Pb2SSe [R-3m] by PBE → elastic constant C33 74.15 GPa, elastic constant C44 41.26 GPa, Poisson's ratio (Hill average) 0.259, longitudinal speed of sound in a polycrystal 3.386 km/s, transverse speed of sound in a polycrystal 1.931 km/s, elastic Debye temperature 209.1 K
Ti-Ta-Nb-Co compound TiTaNbCo9 [P4mm, No. 99], ε_biax = -1.6% in the (100) plane by MACE-MPA-0 (machine-learned potential) → energy relative to the unstrained cell 5.713 meV/atom, mean in-plane stress, positive in tension -4.859 GPa
zirconium monosilicide [Pnma, No. 62], same cell size and shape as TiSi by PBEsol → density of states within about 0.4 eV of the Fermi level 0.243 states/eV per atom
Sn3Ge3N8 [P-6, No. 174] by SevenNet-l3i5 (machine-learned potential) → bulk modulus 114 GPa
B2 cesium bromide by PET-MAD-S 1.6 (machine-learned potential) → volume 40.4 Å³/atom
Tl2Ga2SeSTe2, isolated sheet by PBEsol+D3(BJ) (remark: doubtful) → electron affinity 4.12 eV
ZrPdNi2Si4 [Pm], +4.5% biaxial strain in the (001) plane, other dimensions held by PBEsol → mean distance to the nearest neighbour 2.415 Å, shortest distance from Zr to its first shell of neighbours 2.769 Å, longest distance from Zr to its first shell of neighbours 3.361 Å
Cs3BrI2 [P4/mmm, No. 123], ε_biax = +1.5% in the (001) plane by LDA → lowest optical phonon at the zone centre (negative if imaginary) 29.20 cm⁻¹
Zr5AgSb3 [P63/mcm], +0.8% uniaxial strain along [11-20] by PBE → calculated band gap 0.00 eV
potassium scandium zirconium oxide (KScZr2O6) [I-42m, No. 121] by SevenNet-0 (machine-learned potential) → lowest optical phonon at the zone centre (negative if imaginary) -217.4 cm⁻¹
tin disulfide, isolated sheet by PBEsol → electron affinity 5.24 eV
vanadium boride (V3B4) [Immm, No. 71], ε_biax = +1.6% in the (001) plane by PBEsol → volume 8.6 Å³/atom [observed: unstrained V3B4 (Immm): volume 8.62 Å³/atom (295 K, diffraction)]
Ru-Rh-Al compound RuRhAl [I4mm, No. 107] by PET-OMat-S (machine-learned potential) → shear modulus (Hill average) 80.31 GPa, Young's modulus (Hill average) 213.4 GPa, elastic constant C11 311.9 GPa, elastic constant C12 119.5 GPa, elastic constant C13 194.6 GPa, elastic constant C33 226.9 GPa
CaF2-type cobalt disilicide by GFN1-xTB (tight binding) → lowest optical phonon at the zone centre (negative if imaginary) 307.5 cm⁻¹
calcium magnesium zinc arsenide (CaMgZn4As4) [P2/m, No. 10] by LDA+U → volume 18.5 Å³/atom
SnGeS3Se [P1, No. 1], ε_biax = +3% in the (001) plane by r2SCAN → lattice constant a 6.011 Å, lattice constant b 6.123 Å, lattice constant c 6.231 Å, density 3.593 g/cm³, mean distance to the nearest neighbour 2.280 Å, shortest distance from Se to its first shell of neighbours 2.357 Å